Calculated properties

Task: estimate the r2SCAN+D3(BJ) result for orthorhombic TaMo2ReS8 (space group Pmm2) (-1% biaxial strain in the (010) plane).
Answer: lattice parameter a 3.204 Å, lattice parameter b 11.98 Å, lattice parameter c 5.503 Å, ρ_calc 6.412 g/cc, average distance from each atom to its closest neighbor 2.395 Å and minimum distance from S to its nearest neighbors 2.375 Å

When ZrO2 (P42/nmc) is measured, the highest zone-centre phonon is 648 cm⁻¹ (tetragonal, powder, Raman spectroscopy).
Task: estimate the PBE result for tetragonal zirconium(IV) oxide (remark: without LO-TO splitting).
Answer: highest-frequency Γ mode without LO–TO splitting 620 1/cm

Task: estimate the revPBE result for tetragonal TaNbCN (space group P4/mmm) (+1.2% biaxial strain in the (100) plane).
Answer: DOS near EF (about ±0.2 eV) 0.402 states/eV per atom and avg. Fermi velocity vF 8.339 10⁵ m/s

As measured, unstrained SiO2 (phase not stated) has an electronic permittivity of 2.3 (from n squared).
Q: What does PBE give for stishovite (silicon(IV) oxide) (space group P42/mnm) (+1.2% shear strain between [001] and [100])?
A: The min. optical phonon freq. at Γ (imag. as negative) is 223.1 1/cm and the ε∞ (isotropic average) is 3.469.

Task: estimate the PET-OMat-S (machine-learned potential) result for cubic VFeNi6 (space group Fm-3m).
Answer: ΔHf -0.12 eV per atom

Task: estimate the vdW-DF-C09 result for a sheet of TaWMoS6.
Answer: ΔHf -1.10 eV per atom

Task: estimate the PBEsol result for hexagonal ScIrSb (space group P-62m).
Answer: bulk modulus B 159 GPa

Task: estimate the PBE+U result for MgGd2Ge2 (space group P4/mbm).
Answer: net spin moment 0.00 μB per atom